Calculated properties

* GeBi₂Te₄ (R3m), nanosheet, 1 layer: rSCAN (remark: doubtful) ionization potential 5.45 eV
* InSb₃Te₆ (Pm), nanosheet, 1 layer: PET-OMAD-S+D3(BJ) (machine-learned potential) energy of cleavage 0.77 J m-2
* Hf2NbN3 (Immm), (001) surface, 4.7 Å film: revPBE density of states within about 0.2 eV of the Fermi energy 0.672 states/eV per atom
* Mo2WGeSi5 (Cm): rSCAN (remark: doubtful: it includes the strain energy of another functional's geometry) excess enthalpy over a mechanical mixture of Cm W₃GeSi₅ and Cm Mo₃GeSi₅ -4.060 meV atom⁻¹
* Ta₂NbN₃ (P-6): r2SCAN (remark: doubtful) density of states within about 0.4 eV of the Fermi energy 0.133 states/eV per atom
* A15 Mo₃Al (Pm-3n), Mn_Al defect, 1 in 8: PBE lattice parameter along the a axis 4.968 angstrom, average bond length at the dopant site (12 nearest neighbors) 2.764 angstrom, relative variation of the volume per atom -0.148 %
* wurtzite MgO (P6₃mc), (10-10) face, 11.4 Å film: HSE03 CBM depth below vacuum 2.29 eV [observed: MgO (Fm-3m): electron affinity = 0.85 eV]
* Al₂S₃ (R-3c): PBE+D3 volume per atom 17.5 Å³ per atom
* α-TiO (C2/m), (100) surface, 12.3 Å film: PBEsol work function φ 3.25 eV [observed: TiO (phase not stated): work function = 4.7 eV (photoemission spectroscopy)]
* ordered Ga₀.₅Al₀.₅N (P3m1), (11-20) face, 6.3 Å film: HSE06@PBE computed Eg 3.55 eV
* Cs₂TiCl₃Br₃ (R3m): PBEsol computed lowest direct band-gap energy E_dir 1.726 eV
* La5YO9 (R3), neutral La vacancy (site 3 of 3), 30-atom cell, from the pure elements: PBE (remark: doubtful: it includes the strain energy of another functional's geometry) defect formation energy 12.72 eV
* CuAu-ordered Ga2AsP (P-4m2): LDA volume per atom 20.9 Å³ per atom
* HfTa₂O₆ (I4/mmm), (1 0 0) face, 5.3 Å film: PBEsol mean nearest-neighbour (NN) spacing 2.090 angstrom, film thickness measured between the outermost atomic centers 3.581 angstrom, minimum nearest-neighbour distance 2.018 angstrom
* VCoSi (F-43m), (1 1 0) face, 9.6 Å film: PBE work function φ 4.42 eV
* V₂SnMoO₈ (Immm): PET-OMat-S (machine-learned potential) isotropic aggregate VS 4.256 km s⁻¹, θD from the mean sound velocity 630.6 K
* CoIr₂ (P-3m1), (0001) face, 6.4 Å film: PW91 density of states within about 0.2 eV of the Fermi energy 1.570 states/eV per atom, near-EF spin polarization 18.55 %, maximum local spin moment 1.854 μ_B
* Mn2FeO6 (Cmce), sheet, 1 layer: PBE+D3(BJ) (remark: not the ground state) work function φ 7.25 eV
* WMoGeSi3 (Pm): PBEsol volume per atom 13.7 Å³ per atom
* litharge (PbO), Ga_Pb defect, 1 in 16: rev-vdW-DF2 total magnetic moment per cell 1 μ_B, maximum local spin moment 0.222 μ_B
* Li₄CaN₂ (I4₁/amd), (1 1 0) face, 5.3 Å film: PBE+D3 work function φ 2.52 eV
* CoCu₃ (Pm-3m), (1 1 1) face, 8.2 Å film: PBE (remark: doubtful: it includes the strain energy of another functional's geometry) E_surf 1.46 J m-2
* Ba₂IrO₄ (I4/mmm), (0 0 1) face, 13.1 Å film: r2SCAN density of states within about 0.2 eV of the Fermi energy 0.470 states/eV per atom
* Sr2CuO3 (Immm): PBE volume per atom 15.0 Å³ per atom [observed: volume = 14.54 Å³/atom (diffraction)]